Within PBE, cubic Co4MgLa in F-43m is found to have a largest site-resolved magnetic moment of 1.38 μ_B, a magnetization of 0.61 T, a modulus of the electron spin polarization P(EF) of 86 % and a min(E_non-FM) − EFM of 44 meV per magnetic atom. Within r²SCAN, monoclinic Mn2NaF6 in P2_1/c is found to have a largest site-resolved magnetic moment of 3.77 μ_B, a magnetization of 0.93 T, a modulus of the electron spin polarization P(EF) of 100 % and a min(E_non-FM) − EFM of 5 meV per magnetic atom. Within r²SCAN+U, orthorhombic NiNaF4 in Cmc2_1 is found to have a largest site-resolved magnetic moment of 0.91 μ_B, a magnetization of 0.00 T and a min(E_non-FM) − EFM of -26 meV per magnetic atom. Within r²SCAN+rVV10, monoclinic chromium(II) iodide (CrI2) in C2/m is found to have a largest site-resolved magnetic moment of 3.68 μ_B, a magnetization of 0.00 T and a min(E_non-FM) − EFM of -10 meV per magnetic atom. When CrI2 (Cmc21) is measured, the ordered moment is 2.95 μB (for Cr, 8 K, time-of-flight neutron powder diffraction). monoclinic MoFeN2 in Cm was studied in r²SCAN, where its largest site-resolved magnetic moment equals 3.32 μ_B, its magnetization equals 0.00 T and its modulus of the electron spin polarization P(EF) equals 0.0 %. Within r²SCAN, orthorhombic U5Si2B4 in Immm is found to have a largest site-resolved magnetic moment of 1.35 μ_B, a magnetization of 0.54 T, a modulus of the electron spin polarization P(EF) of 18 % and a min(E_non-FM) − EFM of 5.8 meV per magnetic atom. Na2CrO3 in Fddd was studied in r²SCAN+U+rVV10, where its largest site-resolved magnetic moment equals 1.72 μ_B, its magnetization equals 0.00 T and its min(E_non-FM) − EFM equals -10 meV per magnetic atom. Within r²SCAN, monoclinic FeONBr3 in Cc is found to have a largest site-resolved magnetic moment of 2.17 μ_B, a magnetization of 0.00 T and a min(E_non-FM) − EFM of -6.2 meV per magnetic atom. Within r²SCAN+U, tetragonal Fe2Ni2Sr5O11 in I4/mmm is found to have a largest site-resolved magnetic moment of 3.71 μ_B, a magnetization of 0.00 T, a modulus of the electron spin polarization P(EF) of 0.0 % and a min(E_non-FM) − EFM of -72 meV per magnetic atom. orthorhombic Fe4MnScSi4 in Pmc2_1 was studied in r²SCAN, where its largest site-resolved magnetic moment equals 3.77 μ_B, its magnetization equals 0.00 T and its min(E_non-FM) − EFM equals -51 meV per magnetic atom. tetragonal Mn3O4Br in P4/nmm was studied in PBE, where its largest site-resolved magnetic moment equals 3.07 μ_B, its magnetization equals 0.34 T and its min(E_non-FM) − EFM equals -133 meV per magnetic atom. Within r²SCAN, tetragonal Mo2Ce3N6 in I4/mmm is found to have a largest site-resolved magnetic moment of 0.66 μ_B, a magnetization of 0.00 T, a modulus of the electron spin polarization P(EF) of 0.0 % and a min(E_non-FM) − EFM of -16 meV per magnetic atom. tetragonal Mn2SeS in P4/nmm was studied in r²SCAN, where its largest site-resolved magnetic moment equals 4.08 μ_B, its magnetization equals 0.00 T and its min(E_non-FM) − EFM equals -363 meV per magnetic atom. trigonal VSeI in P-3m1 was studied in r²SCAN+rVV10, where its largest site-resolved magnetic moment equals 2.01 μ_B, its magnetization equals 0.00 T and its min(E_non-FM) − EFM equals -11 meV per magnetic atom. Within r²SCAN, trigonal Nb3S7 in P-3 (remark: the magnetic order is undecided) is found to have a largest site-resolved magnetic moment of 0.19 μ_B, a magnetization of 0.00 T, a modulus of the electron spin polarization P(EF) of 0.0 % and a min(E_non-FM) − EFM of -2 meV per magnetic atom. Within r²SCAN+U, monoclinic Fe2Mn3Li2O10 in Cm is found to have a largest site-resolved magnetic moment of 3.92 μ_B, a magnetization of 0.00 T and a min(E_non-FM) − EFM of -68 meV per magnetic atom. orthorhombic vanadium oxydibromide (VOBr2) in Imm2 was studied in HSE06+D3, where its largest site-resolved magnetic moment equals 0.72 μ_B, its magnetization equals 0.00 T and its min(E_non-FM) − EFM equals -4 meV per magnetic atom. monoclinic VNbCl4F2 in C2/m was studied in r²SCAN+U, where its largest site-resolved magnetic moment equals 2.15 μ_B, its magnetization equals 0.00 T and its min(E_non-FM) − EFM equals -23.8 meV per magnetic atom. Within HSE06, tetragonal Eu2ON in P4/mmm is found to have a largest site-resolved magnetic moment of 6.65 μ_B, a magnetization of 2.35 T and a min(E_non-FM) − EFM of 24 meV per magnetic atom. Within r²SCAN+U, monoclinic V3Fe7O16 in Cm is found to have a largest site-resolved magnetic moment of 3.91 μ_B, a magnetization of 0.54 T and a min(E_non-FM) − EFM of -79 meV per magnetic atom. Within r²SCAN, hexagonal FeZr3Sb5 in P6_3/mcm is found to have a largest site-resolved magnetic moment of 3.10 μ_B, a magnetization of 0.00 T and a modulus of the electron spin polarization P(EF) of 0.0 %. rhombohedral VNaO2 in R-3m was studied in r²SCAN+U, where its largest site-resolved magnetic moment equals 1.52 μ_B, its magnetization equals 0.00 T and its min(E_non-FM) − EFM equals -45 meV per magnetic atom. Experiment gives VNaO2 (C2/m) an ordered moment of 0.98 μB (powder, for V). triclinic Co3O9SeH4 in P1 was studied in r²SCAN+U, where its largest site-resolved magnetic moment equals 2.56 μ_B, its magnetization equals 0.00 T and its min(E_non-FM) − EFM equals -2 meV per magnetic atom. Within r²SCAN, rhombohedral Pt5CaSb in R-3m (remark: the magnetic order is undecided) is found to have a largest site-resolved magnetic moment of 0.12 μ_B, a magnetization of 0.03 T, a modulus of the electron spin polarization P(EF) of 2 % and a min(E_non-FM) − EFM of 2 meV per magnetic atom.